DFT results

compound; space group; case; theory; remark; result; observed
ordered ZnS0.8Se0.2; No. 8; -; DFT (PBEsol); -; minimum distance between any two atoms 2.317 Å; -
RuPdZnPb; No. 99; (110) surface plane, film thickness 11.4 Å; PW91; -; E_vac − E_F 4.4 eV; -
Cu2GaAlO4; No. 164; neutral gallium vacancy, supercell of 32 atoms; DFT (PBE); -; "net μ_spin per cell 3 μB; largest on-site spin moment 0.227 μB"; -
ordered In0.5Ga1.5O3; No. 8; neutral oxygen vacancy (site 2 of 6), supercell of 30 atoms; DFT-LDA; -; "theoretical max. energy gap near E_F 2.061 eV; theoretical gap between the highest occupied and lowest unoccupied levels 2.061 eV"; In0.5Ga1.5O3 (alloy): band gap = 4.55 eV (PLD film)
B2 FeRh; Pm-3m; (110) surface, 8.5 Å film; DFT (PBE); -; "spin polarization near E_F -65.30 %; largest on-site spin moment 3.275 μB"; -
GaAlO3; No. 161; neutral aluminum-on-gallium antisite defect, 40-atom supercell, referenced to the pure elements; optB88-vdW; doubtful: it includes the strain energy of another functional's geometry; energy of formation -3.4 eV; -
Pt4NiSi5; P3m1; Al substituting for Si (site 2 of 5), 20% Al; DFT-LDA; -; DOS within ~0.4 eV of E_F 0.371 states/eV per atom; -
InGaNAs; No. 156; neutral nitrogen vacancy, 36-atom supercell, referenced to the pure elements; DFT (PBE); -; energy of formation 0.9 eV; -
LaNi2Ge2; No. 139; (100) surface plane, film thickness 8.3 Å; r2SCAN+rVV10; -; E_vac − E_F 4.0 eV; -
monoclinic ZrO2; No. 14; (010) surface plane, film thickness 10.5 Å; DFT-LDA; doubtful: it includes the strain energy of another functional's geometry; γ_surf 2.6 J/m2; ZrO2 (monoclinic, P21/c): mean surface energy = 3.4 J/m² (surface enthalpy, anhydrous surface, averaged over facets, calorimetry on nanoparticles)
ordered InP0.5As0.5; No. 1; germanium substituting for phosphorus (site 3 of 3), substitution level 1/6; r2SCAN meta-GGA; -; "lattice parameter along the a axis 4.265 Å; unit-cell parameter b 7.333 Å; length of lattice vector c 11.32 Å; average bond length at the dopant site (4 nearest neighbors) 2.607 Å; volumetric strain based on volume per atom 0.976 %"; -
ordered InP0.2As0.8; No. 160; -; SevenNet-l3i5 (machine-learned potential); -; single-crystal elastic constant C44 20.99 GPa; -
CsKH2F4; No. 97; -; DFT (PBE); -; hole eff. mass (directional harmonic avg.) 2.328 m_0; -
As; No. 64; -; r2SCAN+D3(BJ); -; mean atomic volume 23 Å3/atom; volume = 22.13 Å³/atom (diffraction)
ordered Ta0.75Nb0.25C; No. 123; neutral carbon vacancy (next to 6 Ta), supercell of 32 atoms; DFT (PBE); -; DOS within ~0.4 eV of E_F 0.346 states/eV per atom; -
NbSSe; -; Br substituting for Se in a sheet, 25% Br; r2SCAN meta-GGA; -; DOS within ~0.4 eV of E_F 0.498 states/eV per atom; -
SnS2; -; 2D sheet; r2SCAN meta-GGA; -; average in-plane Young's modulus Y_2D 74.42 N/m; -
B2NAs; C2/m; (010) surface, 6.6 Å film; PBE+D3(BJ); -; CBM depth below vacuum 4.5 eV; -
CoSn2; No. 140; (101) surface plane, film thickness 10.2 Å; DFT (PBEsol); -; γ_surf 0.9 J/m2; -
C3Si; R3m; (11-20) surface, 8.5 Å film; DFT (PBE); -; E_vac − E_F 4.9 eV; -
GaSc3O6; No. 148; neutral scandium-on-gallium antisite defect, 40-atom supercell, referenced to the pure elements; DFT (PBE); -; energy of formation -4.4 eV; -
HfSe2; No. 14; (001) surface plane, film thickness 6.6 Å; DFT (PBEsol); -; E_vac − E_VBM 6.2 eV; -
Ba2Fe4S3Se3; No. 38; -; DFT (PBEsol); doubtful; DOS within ~0.4 eV of E_F 0.656 states/eV per atom; -
AgCuAl2O4; No. 187; nitrogen substituting for oxygen (next to 3 Al and 1 Cu), substitution level 1/16; PBE+U; -; "net μ_spin per cell 1 μB; largest on-site spin moment 0.246 μB"; -